Task: estimate the DFT-PBEsol result for HfNbO4 (space group P-4m2).
Answer: compression modulus 212 GPa

Task: estimate the DFT-PBE result for ordered LiTa0.5Nb0.5S3 (space group R-3) (-0.5% uniaxial strain along [0001]).
Answer: density of states N(E) averaged over approximately E_F ± 0.2 eV 0.049 states/eV per atom

Q: What does DFT-PBEsol give for LaFeO3 (space group Pm-3m)?
A: The mass density is 7.303 g cm⁻³, the mean NN distance is 2.061 Å, the lattice parameter a is 3.808 Å and the ⟨d_NN⟩ (La site, 3-fold coordination) is 2.692 Å.
As measured, LaFeO3 (orthorhombic perovskite, Pbnm, Pnma) has a density of 6.705 g/cm³ (powder, XRD Rietveld refinement).

Q: What does rev-vdW-DF2 give for MnNbS4 (space group Amm2)?
A: The magnetic moment is 0.00 μ_B/atom.

Task: estimate the DFT-PBE result for ordered W0.75Mo0.25O3 (space group P4) (-1.5% biaxial strain in the (001) plane) (remark: doubtful).
Answer: c-axis lattice parameter 8.190 Å and ε_⊥ (normal to the (001) plane) 0.827 %

Q: What does LAK give for a sheet of InB2N3 (+3% uniaxial strain in its plane, at right angles to a shortest lattice vector, other dimensions held)?
A: The calculated band-gap energy is 3.44 eV.

Task: estimate the PBE+D3 result for antiperovskite La3AlN (at 1 GPa) (remark: without LO-TO splitting).
Answer: maximum zone-center phonon frequency (no LO-TO splitting) 326 1/cm

Task: estimate the DFT-HSE06 result for ZrSe2 (space group P-3m1).
Answer: calculated minimum direct band gap 1.654 eV
Experimentally, it has a smallest direct gap of 1.61 eV.

Q: What does DFT-PBE give for fcc Al?
A: The second-order elastic constant C44 is 35.49 GPa, the ν_H is 0.313, the longitudinal sound velocity v_l (polycrystalline) is 6.681 km s⁻¹, the transverse acoustic velocity v_T in polycrystalline form is 3.488 km s⁻¹ and the Θ_D (elastic) is 457.2 K.
Measurements on Al (Fm-3m) find a C44 of 29 GPa (fcc, single crystal), a Poisson's ratio of 0.355 (298 K), a longitudinal speed of sound of 6300 m/s, or 6.3 km/s (typical value), a transverse speed of sound of 3.04 km/s (approximate) and a Debye temperature of 428 K (compiled low-temperature limit).

Task: estimate the DFT-PBEsol result for ordered Hf0.25Zr0.5Ti0.25O2 (space group Pm) (+1.2% biaxial strain in the (001) plane).
Answer: maximum first-shell bond length around zirconium 2.319 Å and ε_⊥ (normal to the (001) plane) -1.004 %

Q: What does DFT-PBEsol give for TaZrN (space group P4/nmm)?
A: The average volume per atom is 14.5 Å³/atom.

Q: What does DFT-PBE give for BaCaTiNbO6 (space group P4mm) (at 15 GPa)?
A: The average volume per atom is 12.1 Å³/atom.

Task: estimate the DFT (LDA) result for B2 RuAl (space group Pm-3m).
Answer: second-order elastic constant C44 139.7 GPa, ν_H 0.281, longitudinal sound velocity v_l (polycrystalline) 6.901 km s⁻¹, transverse acoustic velocity v_T in polycrystalline form 3.806 km s⁻¹ and Θ_D (elastic) 537.8 K
In experiments on it, the Poisson's ratio is 0.28 (polycrystal, experimental column of Table 8).

Q: What does EAM (force field) give for FePtNi6 (space group P4/mmm) (+1% uniaxial strain along [100])?
A: The E_strained − E_unstrained is 0.396 meV atom⁻¹ and the uniaxial normal stress (compression negative) is 1.157 GPa.

Task: estimate the rev-vdW-DF2 result for NbSeTe (space group P63mc).
Answer: average volume per atom 24.5 Å³/atom

Task: estimate the DFT-PBEsol result for HfNiSi2 (space group Pmma) (at 12 GPa).
Answer: density of states N(E) averaged over approximately E_F ± 0.2 eV 0.489 states/eV per atom